First-principles data

spinel Rh2MgO4 by r²SCAN+U -> volume 11.2 Å3/atom; vs measured: volume 11.08 Å³/atom (diffraction)
Ti2NbC (C2/m) by r2SCAN -> volume 14.3 Å3/atom
orthorhombic Au7RbCs2 (Cmmm) by r2SCAN -> volume 28.4 Å3/atom
tetragonal Nb3S2 (I4/mmm) by r2SCAN -> volume 18.1 Å3/atom
Zn3BeS4 (R3m) by r²SCAN+rVV10 -> volume 18.1 Å3/atom
orthorhombic AlBa3O5 (Pnma) by r2SCAN -> volume 17.2 Å3/atom
Sm6SbO12 (R-3) by r2SCAN -> volume 14.6 Å3/atom
tetragonal ordered Mg0.5Cd0.5Se (P-4m2) by r²SCANh -> volume 27.4 Å3/atom